Calculated properties

DFT-LDA gives wurtzite gallium(III) arsenide a volume of 22.0 Å³/atom. In the lab, GaAs (F-43m) shows a volume of 22.59 Å³/atom (diffraction).
HSE06 hybrid DFT predicts that AlVO4 (F-43m) (at 6 GPa) has a volume of 19.8 Å³/atom.
HSE06 hybrid DFT gives tetragonal Co1 Fe1 Sn4 (#97) (remark: doubtful) a volume of 19.9 Å³/atom.
HSEsol+SOC predicts that Ca2AuZn3 (R-3m) has a volume of 19.7 Å³/atom.
DFT (PBEsol) predicts that trigonal C5 Ta2 V2 W1 (#156) has a volume of 10.2 Å³/atom.
SevenNet-l3i5 (machine-learned potential) gives Ta2Nb2Pt (Cm) (+2.4% uniaxial strain along [010]) a volume of 18.1 Å³/atom.
HSE06 hybrid DFT gives tetragonal lithium indium selenide (#115) a volume of 26.1 Å³/atom.
r2SCAN+D3(BJ)-ATM predicts that tetragonal Bi2 Ge1 Mg1 (#122) has a volume of 33.9 Å³/atom.
r2SCAN+rVV10 gives trigonal Mn2 O6 Zr1 (#162) (at 5 GPa) (remark: not the ground state) a volume of 10.1 Å³/atom.
r2SCAN meta-GGA predicts that beta′-molybdenum(VI) oxide (-1% biaxial strain in the (001) plane) has a volume of 13.2 Å³/atom. Experimentally, unstrained MoO3 (P21/c) has a volume of 13.18 Å³/atom (diffraction).
DFT (PBEsol) predicts that tetragonal ordered Hg₀.₂Zn₀.₈Te (#119) (at 2 GPa) has a volume of 28.1 Å³/atom.
r2SCAN+rVV10 predicts that tetragonal As2 Cu1 Hf1 Sr1 (#119) has a volume of 22.1 Å³/atom.